Calculated properties

compound & space group & case & theory & result & observed \\
\hline
KSbS2 & C2/c & (001) surface, 5.8 Å film & PBE0@PBE & EA 2.8 eV & - \\
ordered In$_{0.75}$Ga$_{0.25}$P & P$\bar{4}$3m & - & PBE0@PBE & calculated largest eigenvalue gap in the neighborhood of the Fermi level 2.219 eV; calculated E$_{gap}$ (HOMO-LUMO) 2.219 eV & In0.75Ga0.25P (P63mc): band gap 1.6 eV (nanostructure, 10 K, photoluminescence assigned to band-to-band emission) \\
Pd$_2$HgCoO$_4$ & C2/m & - & PET-OMAD-S (machine-learned potential) & K$_0$ 134 GPa & - \\
NaSi2 & P4132 & (001) surface, 6.4 Å film & DFT (PBEsol) & ionization potential (IP) 4.1 eV & - \\